First-principles data

sX-LDA run on Ca2VO4 [Pbam], ferromagnetic (010) planes stacked antiferromagnetically finished: net moment = 0.00 μB per atom
PET-OMAD-S (machine-learned potential) run on BaLa2MgS5 [I4/mcm], -2% uniaxial deformation along [110] finished: volume = 23.9 Å³ per atom
r2SCAN meta-GGA run on ZnSnSe [R3m] (remark: doubtful: it relaxed to a cell whose proportions differ from the given one's by over 8%) finished: energy of formation = 0.16 eV per atom
rVV10 run on C6H4ClAs3 [P-1] finished: mean electron mass = 0.75 electron masses
HSE06 hybrid DFT run on MgAlInHfO6 [R3] finished: mean electron mass = 0.40 electron masses
DFT (PBEsol) run on V3PbC [Cmcm] finished: density of states within about 0.2 eV of the Fermi level = 0.746 states/eV per atom
HSE06+BSE run on lutetium sesquioxide [Cmcm], -3% (010) biaxial strain finished: reflectance at 589 nm = 12.98 %, refractive index at 589 nm = 2.127 [measured: unstrained Lu2O3 (Ia-3): refractive index 1.9349 (at 589 nm)]
HSE06 hybrid DFT run on Hf3Zr3FeSb2 [P-62m] (remark: doubtful: it includes the strain energy of another functional's geometry) finished: energy of formation = -0.45 eV per atom
PET-MAD-S 1.6 (machine-learned potential) run on graphitic zinc monoxide finished: volume = 11.3 Å³ per atom [measured: ZnO (P63mc): volume 11.90 Å³/atom (298 K, diffraction)]
r2SCAN meta-GGA run on SbGaCl6 [R-3] finished: shear modulus (Hill average) = 19.55 GPa, Young's modulus (Hill average) = 48.22 GPa, elastic constant C11 = 51.29 GPa, elastic constant C12 = 9.60 GPa, elastic constant C13 = 23.22 GPa
SCAN run on C6H14N8NiO2 [P21/c], at 2 GPa (remark: doubtful) finished: hole mass (harmonic mean over directions) = 3.799 m_e
N12 run on Li2RhGa [F-43m], +2.4% biaxial (001) strain at constant perpendicular cell length (remark: doubtful: the differences between the cells may be largely numerical noise or rounding; without LO-TO splitting) finished: top optical phonon = 460 cm⁻¹
rev-vdW-DF2 run on orthorhombic silicon(IV) sulfide [Ibam], -1.5% (010) biaxial strain finished: median energy of the optical transitions = 6.979 eV, energy relative to the unstrained cell = 2.290 meV/atom, mean in-plane stress, positive in tension = -0.958 GPa
rigid-ion Morse (force field) run on cubic barium metatitanate, under an applied pressure of 12 GPa finished: volume = 12.0 Å³ per atom [measured: BaTiO3 (Pm-3m) at ambient pressure: volume 12.87 Å³/atom (diffraction)]
MACE-MPA-0+D3(BJ) (machine-learned potential) run on Cs2Cu2HfSe4 [P1] finished: bulk modulus = 20 GPa
DFT (PBEsol) run on YAlB2O6 [R-3] finished: density = 3.998 g/cm³, mean distance to the nearest neighbour = 1.526 Å, lattice constant a = 4.702 Å, lattice constant c = 15.19 Å, mean distance from the Y site to its 6 nearest neighbours = 2.288 Å
MS0 run on silver bismuth ditelluride [R-3m], starting from the R-3m structure finished: energy of formation = -0.13 eV per atom
SOGGA run on Co2Cu5Al [R-3m] finished: net moment = 0.38 μB per atom
PET-OMat-S (machine-learned potential) run on CrRu8 [I4/mmm] finished: energy of formation = 0.13 eV per atom
r²SCAN+D3(BJ) run on Nb3TeBr7 [P3m1], on the lattice of Nb3TeI7 finished: mean distance to the nearest neighbour = 2.675 Å, mean distance from the Br site to its first shell of neighbours = 2.735 Å
HSE06+D3(BJ) run on C5H5ClIAs [P2_1/m], under an applied pressure of 2 GPa finished: calculated band gap = 3.04 eV
DFT (PBEsol) run on 6H-zinc monosulfide, uniaxial [11-20] strain of +3%, laterally clamped finished: hole mass (harmonic mean over directions) = 0.386 m_e, energy relative to the unstrained cell = 6.177 meV/atom, uniaxial stress, positive in tension = 3.596 GPa [measured: unstrained ZnS (phase not stated): hole mass 0.58 m_e]
HSE06 hybrid DFT run on Mn5CoZn4 [P4/mmm] finished: density of states within about 0.2 eV of the Fermi level = 0.330 states/eV per atom, spin polarisation near the Fermi level = -28.32 %, largest spin moment on one atom = 4.302 μB
SevenNet-l3i5 (machine-learned potential) run on Au2Mg [P63/mmc] finished: bulk modulus = 95 GPa
HSE06 hybrid DFT run on Cd3PbSeTe3 [P3m1], constrained to the Cd3HgSeTe3 lattice finished: calculated band gap = 1.09 eV
HSE06 hybrid DFT run on Cs2ScBr5 [P4/mmm] finished: elastic constant C33 = 39.15 GPa, elastic constant C44 = 3.70 GPa, Poisson's ratio (Hill average) = 0.271, longitudinal speed of sound in a polycrystal = 2.130 km/s, transverse speed of sound in a polycrystal = 1.194 km/s, elastic Debye temperature = 113.7 K
PBEsol+DMFT run on CaCu2O3 [Pmmn], +1% (001) biaxial strain finished: largest lasting moment of a d shell in the paramagnet = 0.823 μB, largest instantaneous moment of a d shell = 0.930 μB
optB88-vdW run on Na2Sc2As2O [I4/mmm] finished: density of states within about 0.2 eV of the Fermi level = 0.103 states/eV per atom
r2SCAN meta-GGA run on In3AlNP3 [Amm2] finished: energy of formation = -0.24 eV per atom
r²SCAN+SOC run on HfNi6Ge6 [P6/mmm], -0.75% biaxial strain in the (0001) plane finished: density of states within about 0.4 eV of the Fermi level = 0.550 states/eV per atom, energy relative to the unstrained cell = 1.446 meV/atom, mean in-plane stress, positive in tension = -2.412 GPa
PET-OMAD-S (machine-learned potential) run on HfScCu2Si2 [P21/m], -1.2% biaxial strain in the (100) plane finished: volume = 14.8 Å³ per atom
r2SCAN meta-GGA run on Gd3In5O12 [Ia-3d] finished: volume = 14.0 Å³ per atom